First-principles data

compound & symmetry & case & theory & remark & result & observed \\
\hline
Y5Al2O2 & Imma & - & DFT-r2SCAN & - & E$_{f}$ -1.6 eV/atom & - \\
SrLa7Ti8Sb8O48 & C2 & - & r2SCANh & - & D$_{calc}$ 5.41 g/cm^3 & - \\
Hf$_{3}$Y$_{5}$N$_{8}$ & #166 & - & DFT-r2SCAN & - & mean atomic volume 13 Å³/atom & - \\
VTaO$_{5}$ & #62 & - & derived from a search for surface states (r2SCAN) & - & surface band gap as a percentage of the bulk gap at the semi-local level 90 % & - \\
Ti$_{2}$Si & #140 & isolated Li solute atom & DFT-PBEsol & - & dilute heat of solution of Li 1.43 eV; ΔH$_{sol}$(Li) at saturation 1.43 eV; relaxation volume of the Li solute 1.7 Å^3 & - \\
α-ZnP2O6 & C2/c & - & DFT-HSE06 & - & theoretical E$_{g}$ (direct) 7.19 eV & - \\
AlInO$_{2}$ & #166 & P in an interstitial position & DFT-r2SCAN & - & relaxation volume of one P interstitial 49.9 Å^3; Δμ$_{tot}$ of the cell upon incorporation of a single P atom 0.00 Bohr magnetons & - \\
HfTm$_{3}$N$_{4}$ & #65 & neutral N vacancy, μ_N at the N-rich limit & DFT-r2SCAN & - & E$_{f}$ 4.7 eV & - \\
Al$_{2}$BeSiN$_{4}$ & #31 & (230) surface plane & DFT-r2SCAN & - & surface formation energy 2.3 J/m^2 & - \\
Pt$_{4}$Pd & #71 & - & DFT-r2SCAN & - & mean atomic volume 15 Å³/atom & - \\
PoO$_{2}$ & #61 & (111) surface plane & DFT-r2SCAN & may be polar & surface formation energy 0.8 J/m^2 & - \\
AlCu$_{9}$Sr$_{2}$ & #65 & (001) surface plane & DFT-r2SCAN & - & r2SCAN molecular adsorption energy of H$_{2}$O -0.69 eV & - \\
AgCuHgGeTe4 & I-4 & (114) surface & DFT-r2SCAN & - & surface formation energy 0.3 J/m^2 & - \\
AlCdCuTe$_{3}$ & #8 & - & the study of doping limits (r2SCAN+rVV10, against HSE06's band edges) & - & E$_{CBM}$ − E$_{pin}$ for n-type doping 0.81 eV; E$_{F}$ − E$_{V}$ at the p-type doping limit -0.10 eV & - \\
MgCdZn2Te4 & I-4 & - & r2SCAN+rVV10 & - & D$_{calc}$ 5.22 g/cm^3; formation energy ΔE$_{cp}$ relative to the most competing phases 10 meV/atom; cohesive energy (E$_{coh}$) 2.71 eV/atom & - \\
MnHgCl$_{4}$ & #10 & - & r2SCAN+rVV10 & - & maximum on-site magnetic moment 4.46 Bohr magnetons; saturation magnetisation μ_0M_s 0.00 T; min(E$_{non}$-FM) − E$_{FM}$ -2 meV per magnetic atom & - \\
hexagonal TiB$_{2}$ & - & - & DFT-r2SCAN & - & B$_{0}$ 261 GPa & bulk modulus 246 GPa (ceramic, average over several tests, plate impact tests) \\
Ti$_{2}$RaO$_{5}$ & #62 & - & HSEsol & - & theoretical E$_{g}$ (direct) 4.81 eV; D$_{calc}$ 6.08 g/cm^3; formation energy ΔE$_{cp}$ relative to the most competing phases -6 meV/atom & - \\
Ga$_{3}$SiCN$_{3}$ & #6 & (010) surface plane & DFT-r2SCAN & may be polar & surface formation energy 2.4 J/m^2 & - \\
Bi$_{2}$Na$_{5}$Cs & #71 & - & r2SCAN+rVV10 & - & theoretical band gap E$_{g}$ 0.1 eV & - \\
Pb$_{2}$IBrF$_{2}$ & #129 & - & G0W0@r2SCAN & - & theoretical E$_{g}$^QP (G₀W₀) 3.60 eV & - \\
In$_{2}$Ag$_{2}$TeSe$_{3}$ & #5 & - & HSE06+D3 & - & theoretical band gap E$_{g}$ 1.0 eV & - \\
Ga$_{3}$Cu$_{2}$Y & #191 & - & r2SCAN+rVV10 & - & magnetization M 0.0 μ_B/atom & - \\
NaCl-type ScAs & - & - & DFT-PBEsol & - & E$_{f}$ -1.4 eV/atom & formation enthalpy -268 kJ/mol (298 K, thermochemical tables) \\